Calculated properties

Calculations on Hf3TiO8 in P-4m2 with GGA-PBEsol yield a heat of formation of -3.43 eV/atom.

Calculations on Ge5Si7 in P3m1 (-1% biaxial strain in the (10-10) plane) with Tersoff (force field) yield an elastic strain energy of 2.478 meV per atom and a mean in-plane normal stress in the tension-positive convention of -1.913 GPa.

Calculations on TaGaBa4O8 in C2/m (+1.2% uniaxial strain along [100]) with GGA-PBE yield an elastic strain energy of 0.766 meV per atom and a uniaxial tensile stress (negative in compression) of 1.342 GPa.

With r²SCAN, we obtain for Cu2Li in P6/mmm an average DOS within approximately ±0.2 eV of the Fermi level of 0.281 states/eV per atom.

Calculations on Ti4IrAg3 in P4/mmm (on the lattice of Ti4IrCu3) with WC yield an average DOS within approximately ±0.2 eV of the Fermi level of 1.134 states/eV per atom.

With rev-vdW-DF2, we obtain for Ag3As in Pmm2 (+2% biaxial strain in the (001) plane) an average DOS within approximately ±0.2 eV of the Fermi level of 0.314 states/eV per atom, a mean magnitude of the group velocity on the Fermi surface of 7.014 10⁵ m/s, an elastic strain energy of 4.078 meV per atom and a mean in-plane normal stress in the tension-positive convention of 1.777 GPa.

With GGA-PBEsol, we obtain for MoTa2HfC4 in R3m (-1.5% uniaxial strain along [1-100]) a mean atomic volume of 10.9 A^3/atom.

Calculations on ordered AlSe0.75S0.25 in P3m1 with DFT-LDA yield a heat of formation of -0.78 eV/atom.

With SevenNet-0 (machine-learned potential), we obtain for TaTi2C2Si in P-6m2 (+1.6% uniaxial strain along [11-20], other dimensions held) an elastic strain energy of 3.029 meV per atom and a uniaxial tensile stress (negative in compression) of 4.807 GPa.

With HSE06@PBE, we obtain for Nb2TaK3O9 in P4mm a calculated smallest direct gap of 4.219 eV.

With PBE+D3(BJ), we obtain for CdZnGeO4 in Imma (remark: doubtful: it includes the strain energy of another functional's geometry) a heat of formation of -1.37 eV/atom.

Calculations on CuAu2Co in C2/m with GGA-PBEsol yield a mean atomic volume of 14.5 A^3/atom.

Calculations on Cs2AgScCl6 in P4/mmm (+1.5% biaxial strain in the (001) plane) with DFT-LDA yield a calculated band gap of 0.00 eV.

Calculations on Sn2Ba3 in P4_32_12 (-1% uniaxial strain along [001]) with HSE06@PBE (remark: doubtful: the k-points may have missed a band edge, or a crossing of bands) yield a calculated band gap of 0.87 eV.

Calculations on ordered InGa0.5Al0.5S3 in P-6m2 with LAK (remark: doubtful) yield a direction-averaged hole mass mh (harmonic mean) of 1.137 m₀.

As measured, AlRu (Pm-3m) has a volume of 13.39 Å³/atom (diffraction). Calculations on CsCl-type AlRu with PET-MAD-S 1.6 (machine-learned potential) yield a mean atomic volume of 13.2 A^3/atom.

With DFT-LDA, we obtain for Pt2CoMn in Pmmm (remark: doubtful: it includes the strain energy of another functional's geometry) a heat of formation of -0.14 eV/atom.

Calculations on CoRuSi2 in P4/mmm with GGA-PBE yield an average DOS within approximately ±0.2 eV of the Fermi level of 0.479 states/eV per atom, a mean magnitude of the group velocity on the Fermi surface of 3.820 10⁵ m/s, an arithmetic mean of the Voigt and Reuss shear moduli of 76.88 GPa, a Young's modulus (Voigt–Reuss–Hill average) of 207.4 GPa, a C11 of 355.1 GPa and a C12 of 182.2 GPa.

With GGA-PBE, we obtain for ordered ZnS0.25Se0.375Te0.375 in Pm (-1.5% biaxial strain in the (001) plane) a direction-averaged hole mass mh (harmonic mean) of 0.251 m₀, an elastic strain energy of 4.125 meV per atom and a mean in-plane normal stress in the tension-positive convention of -1.739 GPa.

Calculations on AlPO4 in I-4 with GLLB-SC (remark: doubtful) yield a direction-averaged hole mass mh (harmonic mean) of 3.433 m₀.

Calculations on Al2B3N3P2 in Cm (at 15 GPa) with GGA-PBE yield a calculated smallest direct gap of 1.415 eV.

Calculations on NbVLi2O6 in R-3 with GGA-PBE yield a direction-averaged hole mass mh (harmonic mean) of 1.779 m₀, an arithmetic mean of the Voigt and Reuss shear moduli of 99.46 GPa, a Young's modulus (Voigt–Reuss–Hill average) of 242.2 GPa, a C11 of 276.3 GPa and a C12 of 56.38 GPa.

Calculations on ordered GeS0.5Se0.25Te0.25 in Pm (+2% biaxial strain in the (001) plane) with DFT-LDA yield a direction-averaged hole mass mh (harmonic mean) of 0.525 m₀, an elastic strain energy of 4.436 meV per atom and a mean in-plane normal stress in the tension-positive convention of 1.695 GPa.

Measurements on unstrained AlSb (zincblende, F-43m) find a smallest direct gap of 2.3 eV (295 K, critical point E0, electroreflectance). Calculations on AlSb in F-43m (-1.5% biaxial strain in the (001) plane) with GW (G0W0@PBE) yield a calculated smallest direct gap of 2.465 eV.